crystal	space group	lab value	method	result
Li₃Na₃OS₂	I4̄m2	-	r2SCANh	computed least direct gap 3.70 eV; density 1.93 g/cm³; energy above competing phases 195 meV/atom
NiCsCl₃	P6₃/mmc	optical gap 3.51 eV (powder, diffuse reflectance)	r2SCAN+U	computed least direct gap 3.45 eV
CdTa2O6	P-31m	-	hybrid DFT (HSE06)	computed least direct gap 5.01 eV
tetragonal TiMg₂O₄	-	-	DFT (r2SCAN)	computed least direct gap 3.97 eV
BaRa₂TeO₆	Pc	-	hybrid DFT (HSE06)	computed least direct gap 4.85 eV
HgCuAgCl₄	I4̄	-	hybrid DFT (HSE06)	computed least direct gap 2.01 eV; density 4.34 g/cm³; energy above competing phases 23 meV/atom
Zr₃N₄	C2/m	Zr3N4 (cubic Th3P4 type, I-43d): band gap 1.6 eV (direct; spectroscopy combined with theory, soft X-ray spectroscopy)	DFT (PBE)	computed least direct gap 1.73 eV
ordered Cs₀.₅Rb₀.₅MgF₃	Fm3̄m	-	r2SCAN0	computed least direct gap 10.44 eV; density 4.56 g/cm³; energy above competing phases 35 meV/atom
K2Te7	R-3	-	hybrid DFT (HSE06)	computed least direct gap 0.99 eV
AlLiO₂	Cccm	-	DFT (r2SCAN)	computed least direct gap 7.06 eV
Cd₂RaAs₂	P3̄m1	-	hybrid DFT (HSE06)	computed least direct gap 0.71 eV
SrN	C2/m	-	hybrid DFT (HSE06)	computed least direct gap 1.14 eV
Al₂BeO₄	P3̄m1	Al2BeO4 (Pnma): band gap 9.0 eV (approximate value)	hybrid DFT (HSE06)	computed least direct gap 8.36 eV
AlOF	Pmn2₁	-	hybrid DFT (HSE06)	computed least direct gap 6.47 eV
TiCCl₄F₄	P1̄	-	r2SCAN+rVV10	computed least direct gap 3.51 eV
PCl₅	C2/m	-	r2SCAN+D4	computed least direct gap 2.38 eV
CuLaSe₂	P2₁/c	-	hybrid DFT (HSE06)	computed least direct gap 1.69 eV
Tl3TaS4	I-42d	Tl3TaS4 (I-43m): band gap 2.7 eV (optical absorption edge)	hybrid DFT (HSE06)	computed least direct gap 3.14 eV
Tl2Cu3O4	C2/m	-	hybrid DFT (HSE06)	computed least direct gap 2.39 eV
SnLi₄S₄	C2/c	SnLi4S4 (orthorhombic, Pnma): band gap 3.54 eV	DFT (r2SCAN)	computed least direct gap 2.81 eV
Sb₂O₃	Fd3̄m	Sb2O3 (Pccn): optical gap 3.32 eV (taking the transition as direct, at an unstated temperature, by diffuse reflectance, on a powder)	hybrid DFT (HSE06)	computed least direct gap 4.51 eV
monoclinic YBO₃	-	-	hybrid DFT (HSE06)	computed least direct gap 7.22 eV; density 4.53 g/cm³; energy above competing phases -94 meV/atom
Al₃B₂P₅O₂₀	I4̄	-	hybrid DFT (HSE06)	computed least direct gap 7.95 eV
Sr2SiS4	P21/m	band gap 4.35 eV (monoclinic P21/m, powder, diffuse reflectance), density 3.18 g/cm³ (monoclinic, direct density measurement)	r2SCANh	computed least direct gap 4.20 eV; density 3.20 g/cm³